Calculated properties

We ran DFT-r2SCAN on YNiB4 (space group I4/mmm, No. 139) (remark: metallic, and in good metals electrons carry most of the heat) and found that its Wiedemann–Franz estimate of κ_e at room temperature is 22 W/m·K, its bulk/shear modulus ratio is 1.33, its longitudinal sound velocity v_L is 8.62 km s⁻¹, its transverse acoustic velocity is 5.29 km s⁻¹, its average elastic wave velocity v_m is 5.83 km s⁻¹, its T_Debye is 806 K and its minimum lattice thermal conductivity κ_min is 2.3 W/m·K.
We ran DFT-r2SCAN on V2Ru (space group P-3m1, No. 164) (remark: metallic, and in good metals electrons carry most of the heat) and found that its Wiedemann–Franz estimate of κ_e at room temperature is 57 W/m·K, its bulk/shear modulus ratio is 2.22, its longitudinal sound velocity v_L is 6.91 km s⁻¹, its transverse acoustic velocity is 3.67 km s⁻¹, its average elastic wave velocity v_m is 4.10 km s⁻¹, its T_Debye is 516 K and its minimum lattice thermal conductivity κ_min is 1.4 W/m·K.
We ran DFT-r2SCAN on PrMo2Si2C (space group P4/mmm, No. 123) (remark: metallic, and in good metals electrons carry most of the heat) and found that its electronic thermal conductivity at room temperature from the Wiedemann–Franz law (PBEsol) is 18 W/m·K, its bulk/shear modulus ratio is 1.74, its longitudinal sound velocity v_L is 6.78 km s⁻¹, its transverse acoustic velocity is 3.87 km s⁻¹, its average elastic wave velocity v_m is 4.30 km s⁻¹, its T_Debye is 506 K and its minimum lattice thermal conductivity κ_min is 1.3 W/m·K.
We ran DFT-r2SCAN on V6Mo (space group R-3) (remark: metallic, and in good metals electrons carry most of the heat) and found that its electronic thermal conductivity at room temperature from the Wiedemann–Franz law (PBEsol) is 28 W/m·K, its bulk/shear modulus ratio is 4.49, its longitudinal sound velocity v_L is 6.16 km s⁻¹, its transverse acoustic velocity is 2.55 km s⁻¹, its average elastic wave velocity v_m is 2.89 km s⁻¹, its T_Debye is 360 K and its minimum lattice thermal conductivity κ_min is 1.1 W/m·K.
When Cu (Fm-3m) is measured, the longitudinal speed of sound is 5.01 km/s (approximate), the transverse speed of sound is 2.325 km/s (polycrystal, 295 K), the mean speed of sound is 2.612 km/s (Debye average of CRC Handbook measured speeds) and the Debye temperature is 320 K (fcc, 298 K, calorimetric). We ran DFT-r2SCAN on Cu (remark: metallic, and in good metals electrons carry most of the heat) and found that its Wiedemann–Franz estimate of κ_e at room temperature is 430 W/m·K, its bulk/shear modulus ratio is 2.84, its longitudinal sound velocity v_L is 5.10 km s⁻¹, its transverse acoustic velocity is 2.50 km s⁻¹, its average elastic wave velocity v_m is 2.80 km s⁻¹, its T_Debye is 371 K and its minimum lattice thermal conductivity κ_min is 1.1 W/m·K.
Measurements on Os (P63/mmc) find a longitudinal speed of sound of 5750 m/s (polycrystal, 293 K), a transverse speed of sound of 3340 m/s (hcp) and a Debye temperature of 500 K (compiled low-temperature limit). We ran DFT-r2SCAN on hcp Os (remark: metallic, and in good metals electrons carry most of the heat) and found that its Wiedemann–Franz estimate of κ_e at room temperature is 100 W/m·K, its bulk/shear modulus ratio is 1.54, its longitudinal sound velocity v_L is 5.97 km s⁻¹, its transverse acoustic velocity is 3.53 km s⁻¹, its average elastic wave velocity v_m is 3.91 km s⁻¹, its T_Debye is 483 K and its minimum lattice thermal conductivity κ_min is 1.2 W/m·K.
We ran DFT-r2SCAN on Ti2Pd3 (space group C2/m, No. 12) (remark: metallic, and in good metals electrons carry most of the heat) and found that its Wiedemann–Franz estimate of κ_e at room temperature is 10 W/m·K, its bulk/shear modulus ratio is 3.39, its longitudinal sound velocity v_L is 5.10 km s⁻¹, its transverse acoustic velocity is 2.34 km s⁻¹, its average elastic wave velocity v_m is 2.64 km s⁻¹, its T_Debye is 317 K and its minimum lattice thermal conductivity κ_min is 0.88 W/m·K.
We ran DFT-r2SCAN on LaYGa2 (space group Amm2) (remark: metallic, and in good metals electrons carry most of the heat) and found that its Wiedemann–Franz estimate of κ_e at room temperature is 8.3 W/m·K, its bulk/shear modulus ratio is 1.65, its longitudinal sound velocity v_L is 4.24 km s⁻¹, its transverse acoustic velocity is 2.45 km s⁻¹, its average elastic wave velocity v_m is 2.72 km s⁻¹, its T_Debye is 273 K and its minimum lattice thermal conductivity κ_min is 0.58 W/m·K.
When Ba2InSn3 (space group Cm, No. 8) is calculated with DFT-r2SCAN (remark: metallic, and in good metals electrons carry most of the heat), the electronic thermal conductivity at room temperature from the Wiedemann–Franz law (PBEsol) is 5.6 W/m·K, the bulk/shear modulus ratio is 1.54, the longitudinal sound velocity v_L is 3.39 km s⁻¹, the transverse acoustic velocity is 2.00 km s⁻¹, the average elastic wave velocity v_m is 2.21 km s⁻¹, the T_Debye is 200 K and the minimum lattice thermal conductivity κ_min is 0.38 W/m·K.
When Ti2NiPtCu2Al2 (space group P-4m2) is calculated with DFT-r2SCAN (remark: metallic, and in good metals electrons carry most of the heat), the Wiedemann–Franz estimate of κ_e at room temperature is 12 W/m·K, the bulk/shear modulus ratio is 2.90, the longitudinal sound velocity v_L is 5.57 km s⁻¹, the transverse acoustic velocity is 2.70 km s⁻¹, the average elastic wave velocity v_m is 3.04 km s⁻¹, the T_Debye is 379 K and the minimum lattice thermal conductivity κ_min is 1.1 W/m·K.
We ran DFT-r2SCAN on Hf3IrAl3Si2 (space group P-62m, No. 189) (remark: metallic, and in good metals electrons carry most of the heat) and found that its Wiedemann–Franz estimate of κ_e at room temperature is 5.6 W/m·K, its bulk/shear modulus ratio is 2.24, its longitudinal sound velocity v_L is 4.95 km s⁻¹, its transverse acoustic velocity is 2.62 km s⁻¹, its average elastic wave velocity v_m is 2.93 km s⁻¹, its T_Debye is 342 K and its minimum lattice thermal conductivity κ_min is 0.88 W/m·K.
When Y2Rh3Zn (space group R-3m, No. 166) is calculated with DFT-r2SCAN (remark: metallic, and in good metals electrons carry most of the heat), the Wiedemann–Franz estimate of κ_e at room temperature is 24 W/m·K, the bulk/shear modulus ratio is 3.03, the longitudinal sound velocity v_L is 4.81 km s⁻¹, the transverse acoustic velocity is 2.30 km s⁻¹, the average elastic wave velocity v_m is 2.59 km s⁻¹, the T_Debye is 296 K and the minimum lattice thermal conductivity κ_min is 0.77 W/m·K.
We ran DFT-r2SCAN on HfZrSnC (space group P63mc) (remark: metallic, and in good metals electrons carry most of the heat) and found that its Wiedemann–Franz estimate of κ_e at room temperature is 43 W/m·K, its bulk/shear modulus ratio is 1.58, its longitudinal sound velocity v_L is 5.28 km s⁻¹, its transverse acoustic velocity is 3.09 km s⁻¹, its average elastic wave velocity v_m is 3.43 km s⁻¹, its T_Debye is 392 K and its minimum lattice thermal conductivity κ_min is 0.94 W/m·K.
We ran r²SCAN+rVV10 on Ba2BiSb2 (space group Immm, No. 71) (remark: metallic, and in good metals electrons carry most of the heat) and found that its Wiedemann-Franz electronic thermal conductivity κ_el at room temperature in PBEsol with spin-orbit coupling is 7.1 W/m·K, its bulk/shear modulus ratio is 2.06, its longitudinal sound velocity v_L is 3.15 km s⁻¹, its transverse acoustic velocity is 1.71 km s⁻¹, its average elastic wave velocity v_m is 1.91 km s⁻¹, its T_Debye is 171 K and its minimum lattice thermal conductivity κ_min is 0.33 W/m·K.
We ran DFT-r2SCAN on Gd2CCl (space group R-3m, No. 166) (remark: metallic, and in good metals electrons carry most of the heat) and found that its electronic thermal conductivity at room temperature from the Wiedemann–Franz law (PBEsol) is 24 W/m·K, its bulk/shear modulus ratio is 1.52, its longitudinal sound velocity v_L is 4.29 km s⁻¹, its transverse acoustic velocity is 2.54 km s⁻¹, its average elastic wave velocity v_m is 2.81 km s⁻¹, its T_Debye is 307 K and its minimum lattice thermal conductivity κ_min is 0.70 W/m·K.
When LaNiGe (space group I41md) is calculated with DFT-r2SCAN (remark: metallic, and in good metals electrons carry most of the heat), the Wiedemann–Franz estimate of κ_e at room temperature is 6.9 W/m·K, the bulk/shear modulus ratio is 2.78, the longitudinal sound velocity v_L is 4.42 km s⁻¹, the transverse acoustic velocity is 2.18 km s⁻¹, the average elastic wave velocity v_m is 2.45 km s⁻¹, the T_Debye is 264 K and the minimum lattice thermal conductivity κ_min is 0.64 W/m·K.
We ran DFT-r2SCAN on ScPtSi (space group Pnma, No. 62) (remark: metallic, and in good metals electrons carry most of the heat) and found that its Wiedemann–Franz estimate of κ_e at room temperature is 24 W/m·K, its bulk/shear modulus ratio is 2.39, its longitudinal sound velocity v_L is 5.28 km s⁻¹, its transverse acoustic velocity is 2.74 km s⁻¹, its average elastic wave velocity v_m is 3.06 km s⁻¹, its T_Debye is 358 K and its minimum lattice thermal conductivity κ_min is 0.92 W/m·K.
We ran DFT-r2SCAN on SrMg2SnSi (space group I4mm, No. 107) (remark: metallic, and in good metals electrons carry most of the heat) and found that its electronic thermal conductivity at room temperature from the Wiedemann–Franz law (PBEsol) is 16 W/m·K, its bulk/shear modulus ratio is 1.55, its longitudinal sound velocity v_L is 4.91 km s⁻¹, its transverse acoustic velocity is 2.89 km s⁻¹, its average elastic wave velocity v_m is 3.20 km s⁻¹, its T_Debye is 325 K and its minimum lattice thermal conductivity κ_min is 0.69 W/m·K.
We ran DFT-r2SCAN on YIn7 (space group Fm-3m, No. 225) (remark: metallic, and in good metals electrons carry most of the heat) and found that its Wiedemann–Franz estimate of κ_e at room temperature is 29 W/m·K, its bulk/shear modulus ratio is 3.62, its longitudinal sound velocity v_L is 3.08 km s⁻¹, its transverse acoustic velocity is 1.38 km s⁻¹, its average elastic wave velocity v_m is 1.56 km s⁻¹, its T_Debye is 157 K and its minimum lattice thermal conductivity κ_min is 0.37 W/m·K.
When YNi2Cu3 (space group P6/mmm, No. 191) is calculated with DFT-r2SCAN (remark: metallic, and in good metals electrons carry most of the heat), the Wiedemann–Franz estimate of κ_e at room temperature is 77 W/m·K, the bulk/shear modulus ratio is 2.23, the longitudinal sound velocity v_L is 5.34 km s⁻¹, the transverse acoustic velocity is 2.83 km s⁻¹, the average elastic wave velocity v_m is 3.16 km s⁻¹, the T_Debye is 392 K and the minimum lattice thermal conductivity κ_min is 1.1 W/m·K.
When ZrCoGe2 (space group P4/nmm, No. 129) is calculated with DFT-r2SCAN (remark: metallic, and in good metals electrons carry most of the heat), the Wiedemann–Franz estimate of κ_e at room temperature is 36 W/m·K, the bulk/shear modulus ratio is 1.40, the longitudinal sound velocity v_L is 5.51 km s⁻¹, the transverse acoustic velocity is 3.33 km s⁻¹, the average elastic wave velocity v_m is 3.68 km s⁻¹, the T_Debye is 433 K and the minimum lattice thermal conductivity κ_min is 1.1 W/m·K.
As measured, ZrSi2 (Cmcm) has a Debye temperature of 678 K. When ZrSi2 (space group P6_222, No. 180) is calculated with DFT-r2SCAN (remark: metallic, and in good metals electrons carry most of the heat), the Wiedemann–Franz estimate of κ_e at room temperature is 28 W/m·K, the bulk/shear modulus ratio is 1.32, the longitudinal sound velocity v_L is 7.46 km s⁻¹, the transverse acoustic velocity is 4.58 km s⁻¹, the average elastic wave velocity v_m is 5.06 km s⁻¹, the T_Debye is 590 K and the minimum lattice thermal conductivity κ_min is 1.4 W/m·K.
We ran DFT-r2SCAN on PrNi2B2C (space group I4/mmm, No. 139) (remark: metallic, and in good metals electrons carry most of the heat) and found that its Wiedemann–Franz estimate of κ_e at room temperature is 45 W/m·K, its bulk/shear modulus ratio is 2.36, its longitudinal sound velocity v_L is 6.31 km s⁻¹, its transverse acoustic velocity is 3.28 km s⁻¹, its average elastic wave velocity v_m is 3.68 km s⁻¹, its T_Debye is 486 K and its minimum lattice thermal conductivity κ_min is 1.4 W/m·K.
When Ti2WAl (space group Fm-3m, No. 225) is calculated with DFT-r2SCAN (remark: metallic, and in good metals electrons carry most of the heat), the Wiedemann–Franz estimate of κ_e at room temperature is 20 W/m·K, the bulk/shear modulus ratio is 2.68, the longitudinal sound velocity v_L is 5.58 km s⁻¹, the transverse acoustic velocity is 2.78 km s⁻¹, the average elastic wave velocity v_m is 3.12 km s⁻¹, the T_Debye is 370 K and the minimum lattice thermal conductivity κ_min is 0.98 W/m·K.